Task: estimate the r2SCAN meta-GGA result for BiSr3O6 [R-3, no. 148].
Answer: ΔEf -2.2 eV/atom

Task: estimate the HSE06 hybrid DFT result for CaAl2Si2-type Mg2BaAs2.
Answer: magnetic moment 0.0 μB/atom

Task: estimate the r2SCAN meta-GGA result for FeMnAs [P-62m, no. 189].
Answer: average volume per atom 14 A^3/atom
In experiments on it, the volume is 13.38 Å³/atom (diffraction).

Task: estimate the r2SCAN meta-GGA result for orthorhombic MgSiN2.
Answer: magnetic moment 0.0 μB/atom